formula	space group	experiment	theory	remark	mean atomic volume [Å³/atom]
Bi2Ge3O9	P63/m	volume = 14.86 Å³/atom (diffraction)	DFT (PBEsol)	-	14.9
F3 Sc1	Pm-3m	volume = 16.15 Å³/atom (300 K, diffraction)	revPBE	-	17.2
L12 LaPd3	Pm-3m	volume = 18.89 Å³/atom (diffraction)	DFT (r2SCAN)	-	18.5
Al4 W1	Cm	-	HSE06+D3	-	15.2
aragonite-type SrCO3	-	volume = 12.84 Å³/atom (diffraction)	r²SCAN+D4	-	12.8
Rh3 Th7	P63mc	volume = 27.40 Å³/atom (diffraction)	r²SCANh	-	27.2
chalcopyrite ZnSnP2	I-42d	-	SCAN	-	22.4
Cu1 Nb2 Se12 Tl3	P21/c	volume = 26.09 Å³/atom (175 K, diffraction)	B3LYP	it relaxed far from the starting structure	33.4
cubic SiP2O7	Pa-3	SiP2O7 (P21/c): volume = 11.01 Å³/atom (diffraction)	HSEsol	-	11.1
Cr2 K3 P3 S12	P21/c	volume = 26.15 Å³/atom (diffraction)	DFT (r2SCAN)	-	27.3
NbFeSb	F-43m	-	r²SCAN+D3	-	17.1
orthorhombic GdAlO3	-	volume = 10.38 Å³/atom (295 K, diffraction)	r²SCAN+rVV10	-	10.3
Cu3 Sb1 Se4	I-42m	volume = 22.59 Å³/atom (diffraction)	DFT (PBEsol)	-	22.1
Fe2 O9 Se3	P63/m	volume = 14.04 Å³/atom (293 K, diffraction)	hybrid DFT (HSE06)	-	14.8
Ag1 Ti2	I4/mmm	-	LAK	-	18.1
I6 Pb5 S2	C2/m	volume = 35.26 Å³/atom (diffraction)	OFR2	-	35.4
CdI2-type FeI2	-	-	r²SCAN+D3	D3 may have made this false	31.6
rhombohedral BiFeO3	R3c	volume = 12.40 Å³/atom (10 K, diffraction)	RPBE	-	13.4
Mn2 O3	Pbca	volume = 10.44 Å³/atom (diffraction)	RPBE	-	11.0
Ge1 Ir1	Pnma	volume = 15.37 Å³/atom (diffraction)	revPBE+D3	-	15.3
Cs1 Gd1 Hg1 Se3	Cmcm	volume = 30.58 Å³/atom (153 K, diffraction)	RPBE	-	35.7
GdFeO3-type BaZrS3	-	-	MS2	-	25.0
monoclinic Ag3VO4	-	volume = 14.58 Å³/atom (100 K, diffraction)	MS2	-	14.2
FeB-type YNi	Pnma	volume = 20.34 Å³/atom (diffraction)	rev-vdW-DF2	-	19.7